Si2GeSn in R3m, (11-20) surface, 8.2 Å film, hydrogen-capped
functional: DFT (PBE)
calculated E_g^dir: 1.130 eV

demicheleite-(I) (BiSI) in Pnma, (010) surface, 6.2 Å film
functional: HSE06@PBE
EA: 3.80 eV
measured: BiSI (Pnma): electron affinity = 4.3 eV (film, nanostructure, UPS ionisation energy minus optical gap)

Sn2GeTe3Se3, sheet
functional: PET-MAD-S 1.6 (machine-learned potential)
ΔE_mix vs. isostructural 2D Sn2GeSe6 and 2D Sn2GeTe6: 29.62 meV/atom

hexagonal TiTaB4 in P6/mmm, neutral Va_Ti center, supercell of 24 atoms
functional: DFT (PBEsol)
density of electronic states g(E) within roughly 0.4 eV on either side of the Fermi level: 0.158 states/eV per atom

(100)-oriented orthorhombic PtHfGe2 surface in Pmn21, 7.6 Å thick
functional: DFT (PBE)
remark: doubtful: it includes the strain energy of another functional's geometry
surface energy σ: 1.30 J m⁻²

Zn4S3Se in P3m1
functional: DFT (PBEsol)
unit-cell parameter a: 3.831 angstrom
unit cell dimension c: 12.56 angstrom

InTe, (001) film, about 9 Å thick, with Zn for the outermost In
functional: RPBE
electron work function: 4.10 eV

BaSeO3 in P21/m
functional: PBE0@PBE
calculated band-gap energy: 5.96 eV

cubic VLi6Br8 in Fm-3m
functional: DFT (LDA)
conduction-band effective mass: 1.01 m₀

4H-Ge in P63/mmc, (0001) surface, 13.4 Å film, hydrogen-capped
functional: DFT (r2SCAN)
EA: 3.89 eV

InGa2AlP4 in Amm2, neutral Al-on-In antisite, 32-atom cell, from the pure elements
functional: MS2
remark: doubtful: it includes the strain energy of another functional's geometry
formation enthalpy: -1.29 eV

tetragonal ordered In0.5Ga0.5N in P-4m2, neutral Va_In center, supercell of 32 atoms
functional: DFT (PBE)
total spin moment m_s of the cell: 3 μ_B
largest single-site spin moment (m_max): 0.478 μ_B